Cu4SiP8 (I41/a), (100) surface by r2SCAN+rVV10 => ionization potential (IP) 4.8 eV
Al6NbZr (P4/mmm) by r2SCAN+rVV10 => magnetic moment 0.0 μB per atom
Au3Hf (Pmmn) by r²SCAN => V/N 18 A^3/atom
Li2O (P42/mnm) by r²SCAN => V/N 9 A^3/atom; vs experiment: Li2O (Fm-3m): volume = 8.26 Å³/atom (diffraction)
Ge3Ta5 (I4/mcm) by r2SCAN+rVV10 => G-modulus 123 GPa, elastic modulus 310 GPa
BCuPt2 (Cmcm) by r²SCAN => bulk modulus 234 GPa
CrB-type ScSi (Cmcm) by r2SCAN+rVV10 => E_form -0.9 eV atom⁻¹
CdBe4Te5 (I-4) by HSE06 => calculated minimum direct band gap 3.30 eV
Cu2ZnSiSe3S (Cm), (221) surface by r²SCAN => surface energy γ 0.5 J/m^2
CrGeLiO4 (P4322) by r2SCAN+U+rVV10 => bulk modulus 153 GPa
LaCrSb3 (lanthanum chromium triantimonide) (Pbcm), (0 1 0) surface plane by r2SCAN+rVV10 => surface energy γ 0.9 J/m^2
Rh5Ti3 (Pbam), neutral rhodium-site vacancy (V_Rh) by r²SCAN => change in net spin moment caused by a single vacancy 0.00 μ_B
delafossite AgInO2 (R-3m) by r²SCAN => volumetric mass density 7.17 g/cm3, energy above the convex hull of competing phases -31 meV/atom, cohesive energy 3.97 eV atom⁻¹
NaPO3 (sodium metaphosphate) (P-1) by r²SCAN => volumetric mass density 2.69 g/cm3, energy above the convex hull of competing phases -71 meV/atom, cohesive energy 5.00 eV atom⁻¹; vs experiment: NaPO3 (Pnma): density = 2.49 g/cm³
Ti5Sn5O14 (P1) by r2SCAN+U+rVV10 => E_form -2.4 eV atom⁻¹
CdHg2SSe2 (Cm), (1 0 0) surface plane by r2SCAN+rVV10 => surface energy γ 0.3 J/m^2